Crystal & Symmetry & Case & Functional & Mean atomic volume [Å3/atom] & experiment \\
\hline
ZnMgTe$_2$ & Pmc2$_1$, No. 26 & - & DFT (PBEsol) & 30.6 & - \\
TiIrSi & Pnma & - & PET-OMAD-S (machine-learned potential) & 14.3 & - \\
Al$_2$Ta$_3$ & P4/mbm, No. 127 & - & r²SCAN+rVV10 & 16.6 & - \\
GeTe & P3m1, No. 156 & - & rVV10 & 32.2 & GeTe (Fm-3m): volume 26.81 Å³/atom (diffraction) \\
ZnBa$_2$O$_3$ & Immm, No. 71 & - & BEEF-vdW & 18.3 & ZnBa2O3 (C2/c): volume 17.36 Å³/atom (diffraction) \\
Ni$_2$YGeSb & I4mm, No. 107 & - & PET-OMat-S (machine-learned potential) & 17.9 & - \\
Al$_2$Au$_2$Se$_3$S & Pm, No. 6 & - & HSE06+D3 & 25.3 & - \\
NO$_2$ & P-1, No. 2 & 4 GPa & SevenNet-l3i5+D3(BJ) (machine-learned potential) & 11.0 & NO2 (P21/c) at ambient pressure: volume 13.54 Å³/atom (228 K, diffraction) \\